Computed values

r2SCAN+rVV10 run on orthorhombic CaTlBr2Cl (space group Amm2, #38) finished: energy of formation = -1.9 eV/atom
hybrid DFT (HSE06) run on tetragonal ordered Sr0.5Ca0.5O (space group I4_1/amd, #141) finished: energy of formation = -2.8 eV/atom
r2SCAN+rVV10 run on hexagonal PtPo (space group P6_3/mmc, #194) finished: energy of formation = -0.1 eV/atom
r2SCAN, with polar phonons by Feynman's polaron run on Ra2LuSbO6 (space group Fm-3m) finished: mass of the electrons' large polaron = 0.458 mₑ, mass of the holes' large polaron = 14.439 mₑ
DFT (r2SCAN) run on tetragonal Mg-Hg-Al compound Mg2Hg2Al (space group I4mm, #107) finished: net moment = 0.0 μB/atom
r2SCAN+rVV10 run on Ta2S (space group P4/nmm) finished: density = 12.90 g/cm³, energy above competing phases = 50 meV/atom, cohesive energy = 7.28 eV/atom, states at Fermi level = 0.61 per eV per atom
Boltzmann equation in PET-MAD, on a structure that the potential relaxed and DFT didn't run on monoclinic sodium silver lead oxide (Na3AgPb2O6) (space group C2/m, #12), temperature: 300 finished: mean lattice thermal conductivity at 300 K by the Boltzmann equation in a learned potential = 2.00 W/(m K), lattice thermal conductivity in its best direction at 300 K by the Boltzmann equation in a learned potential = 2.41 W/(m K), lattice thermal conductivity in its worst direction at 300 K by the Boltzmann equation in a learned potential = 1.43 W/(m K), ratio of the best direction's lattice thermal conductivity to the worst's at 300 K by the Boltzmann equation in a learned potential = 1.68, mean lattice thermal conductivity with one isotope of each element at 300 K by the Boltzmann equation in a learned potential = 2.00 W/(m K), mean width of the phonons, as a share of their frequency, at 300 K by the Boltzmann equation in a learned potential = 6.0 %
r2SCAN+rVV10 run on tetragonal barium strontium indium oxide (Ba2SrIn2O6) (space group I4/mmm, #139) finished: calculated least direct gap = 2.10 eV
r2SCAN+rVV10 run on orthorhombic K2SiO3 (space group Cmcm, #63) finished: volume = 16 Å³/atom; vs experiment: K2SiO3 (P21/c): volume = 16.80 Å³/atom (diffraction)
hybrid DFT (HSE06) run on Rb2ZrO3 (space group C2/m) finished: calculated least direct gap = 5.01 eV
r2SCAN+rVV10 run on Sb2O3 (space group Fd-3m) (remark: without LO-TO splitting) finished: top optical phonon = 720 cm-1; vs experiment: Sb2O3 (Pccn): highest zone-centre phonon = 683 cm⁻¹ (by Raman scattering)
DFT (r2SCAN) run on monoclinic InY3Sb4O16 (space group P2, #3) finished: energy of formation = -2.4 eV/atom
r2SCAN, from the optical spectrum run on trigonal calcium yttrium zinc germanide (CaY2Zn4Ge2) (space group P-3m1, #164) finished: plasma energy of the free electrons = 3.39 eV
r2SCAN+rVV10 run on hexagonal Ba-Hg-Sn compound BaHgSn (space group P6_3mc, #186) finished: density = 7.58 g/cm³, energy above competing phases = -26 meV/atom, cohesive energy = 2.86 eV/atom, states at Fermi level = 0.08 per eV per atom
DFT (r2SCAN) run on orthorhombic silver aluminum oxide (AgAlO2) (space group Pna2_1, #33) finished: volume = 13 Å³/atom; vs experiment: volume = 12.73 Å³/atom (diffraction)
hybrid DFT (HSE06) run on olivine-type Al2BeO4 finished: calculated least direct gap = 8.33 eV; vs experiment: band gap = 9.0 eV (chrysoberyl, single crystal)